{"compound": "fcc Ca", "space_group": "Fm-3m", "method": "PBE+D3", "mean carrier speed at the Fermi energy [10⁵ m/s]": 3.772}
{"compound": "CaCdO2", "space_group": "No. 115", "method": "PBE", "remark": "doubtful: it includes the strain energy of another functional's geometry", "heat of formation [eV atom⁻¹]": -1.90}
{"compound": "CaH2GeO4", "space_group": "No. 122", "system": "under 6 GPa", "method": "r2SCAN", "volume per atom [A^3/atom]": 9.7}
{"compound": "chalcopyrite CuAlSe2", "space_group": "I-42d", "method": "PBEsol", "volume per atom [A^3/atom]": 21.3, "measured": "volume = 21.54 Å³/atom (diffraction)"}
{"compound": "monoclinic CsH2PO4", "space_group": "No. 11", "method": "HSE06@PBE", "theoretical band gap E_g [eV]": 6.87}
{"compound": "Sn3Cd3Ba2Li2", "space_group": "No. 8", "system": "-2.25% equibiaxial strain in (100), other strain components zero", "method": "PBEsol", "DOS near E_F (about ±0.2 eV) [states/eV per atom]": 0.462}
{"compound": "t-HfO2", "system": "+2.25% equibiaxial strain in (001), other strain components zero", "method": "LDA", "frequency of the lowest Γ-point optical mode (negative values denote imaginary frequencies) [cm⁻¹]": 20.55, "orientationally averaged electronic relative permittivity ε_r,∞": 5.173, "measured": "unstrained HfO2 (phase not stated): electronic permittivity = 4 (refractive index squared)"}
{"compound": "RbTe2Se6", "space_group": "No. 166", "system": "under 2 GPa", "method": "PBEsol", "DOS near E_F (about ±0.4 eV) [states/eV per atom]": 0.503}
{"compound": "Si6C5Ge", "space_group": "No. 156", "system": "under 4.5 GPa", "method": "rev-vdW-DF2", "volume per atom [A^3/atom]": 11.9}
{"compound": "Cu2NiIr", "space_group": "No. 99", "method": "MS2", "DOS near E_F (about ±0.2 eV) [states/eV per atom]": 1.024, "mean carrier speed at the Fermi energy [10⁵ m/s]": 2.723}
{"compound": "TiSnBa2O6", "space_group": "No. 225", "method": "r2SCAN", "ρ_calc [g/cc]": 6.635, "mean distance to the closest neighbouring atom [Å]": 2.173, "lattice parameter along the a axis [Å]": 8.132, "smallest separation between any tin atom and another atom [Å]": 2.081}
{"compound": "NbTaK2O6", "space_group": "No. 25", "method": "HSE06@PBE", "theoretical direct gap E_g,dir [eV]": 3.977}
{"compound": "Li3Sb", "space_group": "Fm-3m", "method": "GW (G0W0@LDA)", "theoretical direct gap E_g,dir [eV]": 3.133, "measured": "Li3Sb (Fm-3m): smallest direct gap = 3.1 eV (film, optical)"}
{"compound": "VNi2Ca5O10", "space_group": "No. 139", "method": "PBE+U", "lattice parameter along the a axis [Å]": 5.145, "c-axis length [Å]": 16.89}
{"compound": "Al2Ga2N3Sb", "space_group": "No. 156", "method": "PBE", "volume per atom [A^3/atom]": 15.1}
{"compound": "TaGe2Sb", "space_group": "No. 160", "method": "PET-OMat-S (machine-learned potential)", "remark": "doubtful: it relaxed to a cell whose proportions differ from the given one's by over 8%", "heat of formation [eV atom⁻¹]": 0.20}
{"compound": "GeSi5", "space_group": "I-4m2", "system": "-1.5% biaxial strain in the (110) plane, other dimensions held", "method": "GW (G0W0@PBE)", "theoretical band gap E_g [eV]": 0.90}
{"compound": "ZrAsBr", "system": "sheet", "method": "HSE06", "theoretical band gap E_g [eV]": 2.53}
{"compound": "GaMn2CrN", "space_group": "No. 123", "method": "LDA", "lattice parameter along the a axis [Å]": 3.714, "c-axis length [Å]": 7.404, "ρ_calc [g/cc]": 7.986, "mean distance to the closest neighbouring atom [Å]": 2.000, "minimum first-shell coordination distance d_min of Cr [Å]": 1.857, "longest Cr–neighbour distance in the first coordination sphere [Å]": 1.857}
{"compound": "LaMg4NaAs4", "space_group": "No. 10", "method": "PBEsol", "conduction-band effective mass [mₑ]": 0.37}
{"compound": "WO3", "space_group": "Pm-3m", "method": "PBE", "volume per atom [A^3/atom]": 14.1, "measured": "WO3 (P21/c): volume = 13.22 Å³/atom (diffraction)"}
{"compound": "AlP", "space_group": "No. 194", "method": "LDA", "remark": "without LO-TO splitting", "maximum zone-center phonon frequency (no LO-TO splitting) [cm⁻¹]": 545}
{"compound": "MoCs2Cl3Br3", "space_group": "No. 160", "method": "PBE", "ρ_calc [g/cc]": 3.684, "mean distance to the closest neighbouring atom [Å]": 2.772, "lattice parameter along the a axis [Å]": 7.682, "c-axis length [Å]": 18.73, "average nearest-neighbor distance at the 12-coordinate Cs site [Å]": 3.843}
{"compound": "Al6N5P", "space_group": "P3m1", "system": "+2% biaxial strain in the (0001) plane", "method": "PBEsol", "lattice parameter along the a axis [Å]": 3.268, "c-axis length [Å]": 15.63, "ρ_calc [g/cc]": 3.020, "mean distance to the closest neighbouring atom [Å]": 1.936, "minimum first-shell coordination distance d_min of Al [Å]": 1.904, "longest Al–neighbour distance in the first coordination sphere [Å]": 1.956}
{"compound": "ordered Hf0.25Ti0.75O2", "space_group": "No. 12", "system": "(100) in-plane biaxial strain of +4.5%", "method": "GFN1-xTB (tight binding)", "volume per atom [A^3/atom]": 10.2}
{"compound": "PbCrO4", "space_group": "No. 65", "method": "MACE-MPA-0 (machine-learned potential)", "frequency of the lowest Γ-point optical mode (negative values denote imaginary frequencies) [cm⁻¹]": 70.07}
{"compound": "In2Te3", "system": "two-dimensional crystal, using the Sb2Te3 cell parameters", "method": "PBE", "remark": "doubtful", "DOS near E_F (about ±0.2 eV) [states/eV per atom]": 0.397}
{"compound": "Cu2La2SrO6", "space_group": "No. 139", "method": "PBEsol", "heat of formation [eV atom⁻¹]": -2.35}
{"compound": "WGeO4", "space_group": "No. 198", "method": "revPBE", "remark": "doubtful: it includes the strain energy of another functional's geometry", "relative total energy (Pnna phase taken as zero) [meV atom⁻¹]": -24.32}
{"compound": "Re2V2TaSc", "space_group": "No. 44", "method": "MACE-MPA-0 (machine-learned potential)", "B_0 [GPa]": 207}
{"compound": "NiCo", "space_group": "No. 166", "method": "rVV10", "DOS near E_F (about ±0.2 eV) [states/eV per atom]": 1.170, "mean carrier speed at the Fermi energy [10⁵ m/s]": 3.241, "spin polarisation near the Fermi level [%]": -72.90, "highest spin moment of any atom [μB]": 1.683, "measured": "NiCo (alloy, Fm-3m): ordered moment = 1.8 μB (for Co, neutron diffuse scattering)"}
{"compound": "ordered Cd0.5Hg0.5Se", "space_group": "No. 115", "method": "PBE", "remark": "doubtful", "single-crystal elastic constant C44 [GPa]": 19.76, "Poisson's ratio ν_H in the Hill approximation": 0.363, "longitudinal acoustic velocity (polycrystalline average) [km s⁻¹]": 3.082, "transverse elastic wave velocity in the polycrystal [km s⁻¹]": 1.429, "θ_D from elastic constants [K]": 153.6}